Computed values

When orthorhombic Bi₂Se₃ (Pnma) is calculated with r2SCAN+rVV10, the formation enthalpy is -0.4 eV atom⁻¹. Measurements on Bi2Se3 (R-3m) find a formation enthalpy of -33.45 kcal/mol (298 K, thermochemical measurement). We ran r2SCAN+rVV10 fit to orders on CrSCl (I4₁md) (transition: Curie) and found that its Weiss temperature θ from a fit to spin-configuration energies is 354 K, its spin-wave bandwidth (total-energy mapping method) is 106 meV and its spin wave stiffness coefficient from exchange constants fitted to spin configurations is 102 meV Å². We ran r²SCAN on LaIr2Si2 (I4/mmm) and found that its minimum over directions of the r2SCAN phonon-limited resistivity ρ at room temperature is 8.99 μΩ cm, its resistivity anisotropy ρ_max/ρ_min (r2SCAN) is 2.8, its r2SCAN electron-phonon resistivity at 77 K in the Ziman approximation is 2.26 μΩ cm, its phonon-limited (1/ρ)(dρ/dT) at room temperature from r2SCAN is 0.38 % per K, its Drude momentum relaxation time at room temperature calculated with r²SCAN is 18.3 fs and its intraband plasma energy at the r2SCAN level is 4.13 eV. When lithium beryllium antimonide (LiBeSb) (F4̄3m) is calculated with QSGW with the vertex, the fundamental gap from vertex-corrected quasiparticle self-consistent GW is 1.74 eV and the minimum direct band gap from QSGW with vertex corrections is 2.81 eV. We ran PBEsol on SrB₂O₄ (Pbcn) (compare: structure) and found that its V0 (PBEsol) is 12.18 Å³ per atom and its E_form at the PBEsol level is -2.765 eV atom⁻¹. In experiments on it, the volume is 12.26 Å³/atom (293 K, diffraction). We ran r2SCAN+rVV10 on BaRhH2 (Cmcm) and found that its magnetic moment is 0.0 Bohr magnetons per atom. When MgZr₂N₂I₄ (C2/m) is calculated with r2SCAN+rVV10, the magnetic moment is 0.0 Bohr magnetons per atom. We ran linear response in r2SCAN on LiNb2Se4 (P-3m1) and found that its EPC constant λ is 0.96. We ran r²SCAN on Sr4NiAu (Pmc21) and found that its ρ is 5.04 g/cm3, its formation energy ΔEcp relative to the most competing phases is 126 meV atom⁻¹, its crystal binding energy relative to isolated atoms is 2.73 eV atom⁻¹ and its electronic density of states at the Fermi level N(EF) is 0.79 per eV per atom. When BaRh₂Al₂ intermetallic (I4/mmm) (wavelength: 633, thickness: 10) is calculated with PBEsol, for the best-conducting or the mean polarisation, the Epl of the lowest plasmon mode (best-conducting or average polarization) is 11.66 eV. When Tl5SbO5 (Cmc21) is calculated with r²SCAN, the magnetic moment is 0.0 Bohr magnetons per atom. When zinc arsenide (ZnAs₂) (Pna2₁) is calculated with r²SCAN, the volume per atom is 23 Å³ per atom. When ZnAs2 (P21/c) is measured, the volume is 23.29 Å³/atom (diffraction). When Ca₂LaSbO₆ (Pc) is calculated with r²SCAN, the shear modulus G is 66 GPa and the Young's modulus is 170 GPa. When 3R-AgNiO2 (R-3m) is calculated with PBE, the ρ is 7.06 g/cm3, the formation energy ΔEcp relative to the most competing phases is -22 meV atom⁻¹, the crystal binding energy relative to isolated atoms is 3.96 eV atom⁻¹ and the electronic density of states at the Fermi level N(EF) is 0.46 per eV per atom. We ran r2SCAN+rVV10 on Na₇P₅O₁₆ (C2/c) and found that its volume per atom is 14 Å³ per atom. When BaNiGeN (P4/nmm) is calculated with r²SCAN, the intrinsic resistivity at 300 K is 89 μΩ cm.